{"compound": "Sn2GeSi", "space_group": "Pmm2", "system": "-0.75% biaxial strain in the (001) plane", "method": "r2SCAN", "unit-cell edge length a [Å]": 4.210, "b-axis length [Å]": 4.266, "c [Å]": 6.153, "mass per unit volume [g/cm^3]": 5.081, "mean NN distance [Å]": 2.550, "shortest Sn–X distance (X in the first shell) [Å]": 2.601}
{"compound": "Cu2Ge", "space_group": "Fm-3m", "method": "r2SCAN-L", "average volume per atom [A^3/atom]": 15.1}
{"compound": "BaCa2Br6", "space_group": "P-31m, trigonal", "system": "+2.4% uniaxial strain along [0001]", "method": "r2SCAN", "average volume per atom [A^3/atom]": 37.3}
{"compound": "LiZrPdAl", "space_group": "F-43m, cubic", "method": "PBE0", "calculated lowest direct bandgap [eV]": 2.103}
{"compound": "CaLaAg2As2", "space_group": "P-3m1, trigonal", "system": "on the lattice of CaLaPd2As2", "method": "r2SCAN+SOC", "calculated bandgap [eV]": 0.00}
{"compound": "delafossite PdCoO2", "space_group": "R-3m", "system": "at 5 GPa", "method": "r2SCAN+rVV10", "mean density of states in a window of roughly ±0.2 eV centred on E_F [states/eV per atom]": 0.112, "Drude ħω_p (rms average over x, y and z) [eV]": 3.920, "Drude ħω_p (ab-plane component) [eV]": 4.798, "ρ_0λ averaged over transport directions [10⁻¹⁶ Ω m²]": 22.82, "ρ_0λ within the basal plane [10⁻¹⁶ Ω m²]": 15.23, "c-axis resistivity–mean free path product [10⁻¹⁶ Ω m²]": 5964, "experiment": "PdCoO2 (R-3m) at ambient pressure: plasma energy 4.09 eV (single crystal, in the basal plane, Drude fit to the optical conductivity)"}
{"compound": "In2SnGeTe4", "space_group": "P2/m", "method": "PBEsol", "bulk modulus B [GPa]": 49}
{"compound": "KAgCu2Br4", "space_group": "I222", "method": "LDA", "remark": "doubtful: it includes the strain energy of another functional's geometry", "heat of formation [eV atom⁻¹]": -0.78}
{"compound": "CdAl4As4S", "space_group": "R3m, rhombohedral", "system": "+0.75% biaxial strain in the (0001) plane", "method": "HSE06", "calculated bandgap [eV]": 2.34}
{"compound": "K4Na2PAs", "space_group": "P-6m2", "method": "PET-OMat-S (machine-learned potential)", "G_H [GPa]": 9.90, "VRH Young's modulus [GPa]": 24.46, "elastic tensor component C11 [GPa]": 32.31, "elastic tensor component C12 [GPa]": 11.24, "elastic tensor component C13 [GPa]": 7.69, "elastic tensor component C33 [GPa]": 23.31}
{"compound": "SrCaSb2O4Cl2", "space_group": "Amm2, orthorhombic", "method": "LDA", "softest optical mode frequency at q = 0 (negative if unstable) [cm⁻¹]": 100.0}
{"compound": "Hf4BN3", "space_group": "Pm-3m", "method": "v2-sregTM", "mean density of states in a window of roughly ±0.2 eV centred on E_F [states/eV per atom]": 0.276}
{"compound": "YSc2S3", "space_group": "P-3m1", "method": "r2SCAN", "average volume per atom [A^3/atom]": 18.8}
{"compound": "CaIrSn", "space_group": "P4/nmm, tetragonal", "system": "-1.5% biaxial strain in the (001) plane", "method": "r2SCAN+SOC", "calculated bandgap [eV]": 0.00}
{"compound": "CoCr2SnO6", "space_group": "R3", "method": "TASK", "net spin moment [μB per atom]": 0.30}
{"compound": "K3MgZnBiO6", "space_group": "C2", "method": "PET-OMat-S (machine-learned potential)", "average volume per atom [A^3/atom]": 14.3}